Cs3RbTeSSe4 [No. 8] was studied in MACE-MPA-0 (machine-learned potential), where its atomic volume equals 41.0 A^3/atom.
AlB2-type MgB2 [P6/mmm] was studied in SevenNet-0 (machine-learned potential), where its atomic volume equals 9.6 A^3/atom. In the lab, it shows a volume of 9.68 Å³/atom (diffraction).
Within rVV10, Hf2ZrSn2S10 [No. 8] is found to have an atomic volume of 23.4 A^3/atom.
Within hybrid DFT (HSE06), SiO2 [P212121] is found to have an atomic volume of 15.1 A^3/atom. As measured, it has a volume of 15.57 Å³/atom (diffraction).
Within DFT (r2SCAN), Mn3P [No. 82] (remark: doubtful) is found to have an atomic volume of 12.9 A^3/atom. As measured, it has a volume of 12.13 Å³/atom (diffraction).
Sc2ZrAl5 [No. 139] was studied in DFT (PBEsol), where its atomic volume equals 17.8 A^3/atom.
Within DFT (r2SCAN), Fr6H2BrF3 [No. 8] is found to have an atomic volume of 34.5 A^3/atom.
Sn4Si9C [No. 8] was studied in DFT (r2SCAN), where its atomic volume equals 21.7 A^3/atom.
Zr4CN3 [No. 164] was studied in r²SCAN+D3(BJ)-ATM, where its atomic volume equals 12.2 A^3/atom.
Within DFT (r2SCAN), Hf3Zr5In2Bi2 [No. 44] is found to have an atomic volume of 22.7 A^3/atom.
copper(II) hexafluorozirconate [No. 12] was studied in DFT (PBEsol), where its atomic volume equals 16.0 A^3/atom.
AuRhGeSeS3 [No. 12] was studied in hybrid DFT (HSE06), where its atomic volume equals 19.0 A^3/atom.